DFT results

| compound | space group | case | observed | method | remark | result |
|---|---|---|---|---|---|---|
| monoclinic LiPbFe$_2$F$_9$ | C2/c | - | - | PBE+U | - | formation energy -2.75 eV/atom |
| monoclinic NbWS$_4$ | Cm | using the NbWSe$_4$ cell parameters | - | LDA | - | density of states within about 0.2 eV of the Fermi level 0.418 states/eV per atom |
| orthorhombic LiMnAsO$_4$ | Pnma | +0.5% strain applied along the [001] axis | - | PBE | not the ground state | electron effective mass 0.42 m_e |
| rhombohedral Ag$_2$MgC$_2$O$_6$ | R$\bar{3}$ | - | - | LDA | - | volume 10.6 Å³/atom |
| rhombohedral RbAsF$_6$ | R$\bar{3}$ | -2.4% strain applied along the [0001] axis | - | PBE | - | volume 17.8 Å³/atom |
| hexagonal LiZnSb | P6$_3$mc | - | - | PBE | - | calculated band gap 0.43 eV |
| monoclinic ZnMnTe$_2$ | C2/m | - | - | MACE-MPA-0 (machine-learned potential) | - | shear modulus (Hill average) 23.81 GPa; Young's modulus (Hill average) 61.56 GPa; highest zone-centre vibration of the computed cell 168.2 cm⁻¹; Poisson's ratio (Hill average) 0.293; longitudinal speed of sound in a polycrystal 3.554 km/s; transverse speed of sound in a polycrystal 1.924 km/s |
| rhombohedral LiInO$_2$ | R$\bar{3}$m | - | - | PBE+D3 | doubtful: it includes the strain energy of another functional's geometry | formation energy -1.77 eV/atom |
| hexagonal YRu$_3$AlSi | P6$_3$/mmc | - | - | LDA (VWN) | - | density of states within about 0.4 eV of the Fermi level 0.977 states/eV per atom |
| monoclinic Al$_7$Ga$_2$P$_3$As$_6$ | Cm | -4.5% strain applied along the [100] axis | - | LDA | - | hole mass (harmonic mean over directions) 0.231 m_e |
| BaCl2 | P-3m1 | - | - | PBE+D3(BJ) | without LO-TO splitting | highest zone-center phonon 153 cm-1 |
| monoclinic ScGa$_2$BN$_4$ | Pm | - | - | PBE | - | mean distance from the Ga site to its 4 nearest neighbours 1.958 Å |
| AlB2-type CrB2 | P6/mmm | - | - | PBE | - | Drude plasma energy (along c) 6.320 eV; resistivity times mean free path, ρλ (mean over directions) 6.160 10⁻¹⁶ Ω m²; resistivity times mean free path, ρλ (in the basal plane) 6.778 10⁻¹⁶ Ω m²; resistivity times mean free path, ρλ (along c) 5.210 10⁻¹⁶ Ω m² |
| Cd2Zr2P3Cl3 | C2/m | +1% uniaxial strain along [001] | - | PBE+D3(BJ) | - | longest distance from P to its first shell of neighbours 2.696 Å; mean transverse strain -0.438 % |
| orthorhombic ordered In$_{0.5}$Al$_{0.5}$N | Pna2$_1$ | - | In0.5Al0.5N (alloy, wurtzite, P63mc): optical gap 2.56 eV (film, sputtered on sapphire, degenerate n-type 10^20-10^21 cm-3, Burstein-Moss shifted) | PBE0@PBE | - | calculated band gap 3.22 eV |
| rhombohedral YNbC$_2$ | R$\bar{3}$m | - | - | PBE | - | density of states at the Fermi level 0.174 states/eV per atom; mean Fermi velocity 5.155 10⁵ m/s |
| orthorhombic ordered Hf$_{0.25}$Zr$_{0.75}$O$_2$ | Immm | - | - | BLYP | - | hole mass (harmonic mean over directions) 2.056 m_e |
| tetragonal As$_2$TaNb$_3$Ge$_4$Sb$_2$ | I4mm | - | - | SevenNet-l3i5 (machine-learned potential) | without LO-TO splitting | highest zone-center phonon 299 cm-1 |
| monoclinic TaVO$_5$ | C2/m | +2% isotropic strain within the (001) plane | unstrained TaVO5 (Pnma): volume 16.19 Å³/atom (diffraction) | PET-OMat-S (machine-learned potential) | - | volume 17.1 Å³/atom |
| cuprite Cu$_2$O | - | -3% strain applied along the [111] axis | unstrained Cu2O (cuprite, Pn-3m): highest zone-centre phonon 605 cm⁻¹ (single crystal, infrared reflectance with Kramers-Kronig transformation) | PBEsol | without LO-TO splitting | highest zone-center phonon 658 cm-1 |
| triclinic Al$_2$Ge$_4$O$_{11}$ | P$\bar{1}$ | [010] axis strained by +1%, remaining dimensions unchanged | - | rev-vdW-DF2 | - | electron effective mass 0.43 m_e |
| WVC2 | Pmm2 | +3% biaxial strain in the (001) plane | - | PBEsol | - | volume 10.1 Å³/atom |
| rhombohedral HgRuP$_2$ | R3m | 3 GPa | - | LAK | - | calculated band gap 0.00 eV |
| fluorite-type Al2Cu | Fm-3m | -3% biaxial strain in the (001) plane | unstrained Al2Cu (I4/mcm): volume 14.96 Å³/atom (diffraction) | EAM (force field) | - | volume 14.7 Å³/atom |
| TiVN2 | Pmm2 | +1% biaxial strain in the (010) plane | - | GFN1-xTB (tight binding) | - | volume 8.8 Å³/atom |
| trigonal GeBi$_3$SbTe$_7$ | P3m1 | - | - | rev-vdW-DF2 | - | electron effective mass 0.11 m_e |
| rhombohedral Sc$_4$Al$_3$N$_7$ | R$\bar{3}$m | -1% isotropic strain within the (0001) plane | - | r2SCAN | - | volume 9.9 Å³/atom |
| trigonal ZrPt$_2$Se$_6$ | P$\bar{3}$m1 | +2.4% isotropic strain within the (0001) plane | - | rev-vdW-DF2 | - | lattice constant a 3.850 Å; lattice constant c 15.96 Å; density 7.745 g/cm³; mean distance to the nearest neighbour 2.608 Å; shortest distance from Pt to its first shell of neighbours 2.549 Å; longest distance from Pt to its first shell of neighbours 2.556 Å |
| rock-salt TaC | Fm-3m | - | shear modulus 220 GPa (B1, 300 K), Young's modulus 560 GPa, C11 595 GPa (B1, single crystal, ultrasonics), C12 150 GPa (B1, single crystal, neutron data) | PBE | - | density of states within about 0.2 eV of the Fermi level 0.309 states/eV per atom; mean Fermi velocity 9.855 10⁵ m/s; shear modulus (Hill average) 223.6 GPa; Young's modulus (Hill average) 546.8 GPa; elastic constant C11 733.1 GPa; elastic constant C12 126.1 GPa |
| tetragonal Sr$_2$Mn$_2$ZnPb$_3$ | I4mm | - | - | SevenNet-0 (machine-learned potential) | - | bulk modulus 26 GPa |
| monoclinic Ag$_2$GaAlO$_4$ | C2/m | 20 GPa | - | mBJ | - | electron effective mass 0.40 m_e |
| rhombohedral ordered In$_{0.8}$Al$_{0.2}$P | R3m | -3% isotropic strain within the (0001) plane | - | GFN1-xTB (tight binding) | - | energy relative to the unstrained cell 18.62 meV/atom; mean in-plane stress, positive in tension -3.988 GPa |